{"compound": "monoclinic Li₂HfSe₃ (lithium hafnium selenide)", "space_group": "C2/m", "method": "G0W0@r2SCAN (with r2SCAN's spin-orbit coupling added)", "calculated min. direct gap (G0W0, incl. SOC) [eV]": 2.49, "calculated ΔEg (direct minus fundamental, SOC-corrected G0W0) [eV]": 0.20}
{"compound": "Mn6Fe7", "space_group": "C2/m", "method": "r2SCAN, with faces that a learned potential relaxed and DFT didn't", "energy of formation of a 5 nm nanocrystal based on surface slabs optimised with an ML potential instead of DFT [eV atom⁻¹]": 0.338}
{"compound": "beta-platinum dioxide", "method": "r2SCAN", "magnetic moment [μB per atom]": 0.0}
{"compound": "monoclinic Ti₄TaO₈ (titanium tantalum oxide)", "space_group": "C2/m", "method": "r2SCAN+U+rVV10", "magnetic moment [μB per atom]": 0.1}
{"compound": "Cs2K4Zn2O5", "space_group": "C2/m", "method": "r2SCAN", "volume [Å³/atom]": 21}
{"compound": "Hg3TeSe2", "space_group": "Cc", "method": "r2SCAN", "formation energy [eV atom⁻¹]": -0.2}
{"compound": "Zr16O", "space_group": "P-3m1", "system": "no spin", "method": "r2SCAN", "ρ [g/cm3]": 6.47, "crystal binding energy relative to isolated atoms [eV atom⁻¹]": 5.85, "total density of states (TDOS) at EF [per eV per atom]": 0.736}
{"compound": "LaRhIn", "space_group": "P-62m", "system": "(20-21) surface", "method": "r2SCAN", "surface energy [J/m2]": 1.0}
{"compound": "orthorhombic Tc₃Fe₁₃ intermetallic", "space_group": "Amm2", "system": "(001) surface", "method": "r2SCAN", "surface energy [J/m2]": 2.7}
{"compound": "trigonal HfZrN (hafnium zirconium nitride)", "space_group": "P3m1", "system": "(10-11) surface", "method": "RPBE", "remark": "on the HfN side of (10−11), next to Hf and Zr", "dissociation barrier of adsorbed N₂ (RPBE) [eV]": 0.42, "dissociative chemisorption energy of N₂ with fragments on neighbouring sites at the RPBE level [eV]": -4.99}
{"compound": "Hg2GeSe4", "space_group": "I-4", "method": "r2SCAN", "magnetic moment [μB per atom]": 0.0}
{"compound": "BaAg2S2", "space_group": "P-3m1", "method": "r2SCAN", "volume [Å³/atom]": 24, "lab value": "volume 23.97 Å³/atom (diffraction)"}
{"compound": "tetragonal PrEu₂ intermetallic", "space_group": "I4/mmm", "method": "r2SCAN", "remark": "4f moments left out", "magnetic moment [μB per atom]": 0.0}
{"compound": "tetragonal ZrPt₈ intermetallic", "space_group": "I4/mmm", "method": "r2SCAN+rVV10", "formation energy [eV atom⁻¹]": -0.5}
{"compound": "tetragonal Hf₂Sn intermetallic", "space_group": "I4/mcm", "system": "(111) surface", "method": "r2SCAN", "electron work function [eV]": 3.7}
{"compound": "LN-type zinc metastannate", "method": "r2SCAN+rVV10, averaged at 300 K", "direction-averaged hole mass [m0]": 3.35}
{"compound": "cubic gold(I) sulfide(110) surface", "space_group": "Pn-3m", "method": "r2SCAN", "surface energy [J/m2]": 0.5}
{"compound": "orthorhombic Au₂O(SeO₃)₂", "space_group": "Pba2", "method": "r2SCAN+rVV10", "volume [Å³/atom]": 14, "lab value": "volume 14.18 Å³/atom (diffraction)"}
{"compound": "alpha-zirconium tungstate", "method": "r2SCAN+rVV10", "average electron effective mass [m0]": 3.16}
{"compound": "tetragonal TaSe₄ (tantalum selenide)", "space_group": "P4/mcc", "system": "(210) surface", "method": "r2SCAN", "surface energy [J/m2]": 0.1}
{"compound": "orthorhombic Ti₃AlN (titanium aluminum nitride)", "space_group": "Cmcm", "system": "species: O2", "method": "r2SCAN", "energy release (−ΔE) on reactive uptake of O₂ [eV per molecule]": 10.79, "O₂ mass uptake (step 1) [%]": 4.3}
{"compound": "tetragonal Ag₂ZnSnTe₄ (silver zinc tin telluride)", "space_group": "I-4", "method": "r2SCAN", "electronic contribution to the dielectric constant from r2SCAN": 11.21}
{"compound": "monoclinic Nb₂VC₂ (niobium vanadium carbide)", "space_group": "C2/m", "system": "(201) surface", "method": "PBEsol", "surface energy [J/m2]": 2.5}
{"compound": "rhombohedral ScGa(BO₃)₂", "space_group": "R-3", "method": "the study of doping limits (r2SCAN, against HSE06's band edges)", "n-type doping limit below the conduction band minimum [eV]": 1.09, "p-type Fermi-level pinning energy above the valence-band maximum [eV]": 1.05}